DFT results

With DFT-HSE06, we obtain for ZnHgO2 (R-3m, #166) a calculated direct gap E_g^dir of 2.31 eV.

Calculations on Cu2Mg5Ca3P6 (P3m1, #156) with DFT-HSE06 yield a calculated direct gap E_g^dir of 2.05 eV.

With DFT-HSE06, we obtain for fluorite-type UN2 a calculated direct gap E_g^dir of 1.77 eV.

Calculations on ZnCsSb (P63/mmc, #194) with DFT-HSE06 yield a calculated direct gap E_g^dir of 1.23 eV.

Calculations on Mg2K2Te3 (I-4m2, #119) with DFT-HSE06 yield a calculated direct gap E_g^dir of 2.56 eV.

With DFT-r2SCAN, we obtain for defect chalcopyrite ZnGa2Te4 (I-4) a calculated direct gap E_g^dir of 1.55 eV and a calculated E_g^SOC of 1.21 eV. In the lab, ZnGa2Te4 (I-4) shows a band gap of 1.35 eV (defect chalcopyrite, 298 K, structure uncertain) and a band gap of 1.35 eV (defect chalcopyrite, 298 K, structure assignment uncertain).

Calculations on chalcopyrite AlCuS2 with DFT-HSE06 yield a calculated direct gap E_g^dir of 3.14 eV. In experiments on it, the band gap is 3.5 eV (optical absorption and thermoreflectance).

Calculations on hexagonal LaBr3 (P63/m, #176) with DFT-HSE06 yield a calculated direct gap E_g^dir of 4.65 eV. Experimentally, LaBr3 (P63/m) has an optical gap of 5.4 eV (10 K, synchrotron luminescence excitation spectra).

With DFT-HSE06, we obtain for LiP (P21/c, #14) a calculated direct gap E_g^dir of 1.80 eV.

Calculations on Zn3AsICl2 (Pm, #6) with DFT-HSE06 yield a calculated direct gap E_g^dir of 2.28 eV.

Calculations on β-HfB2O5 with DFT-HSE06 yield a calculated direct gap E_g^dir of 6.42 eV.

Calculations on YSb2O4Cl (P4/mmm, #123) with DFT-HSE06 yield a calculated direct gap E_g^dir of 2.48 eV.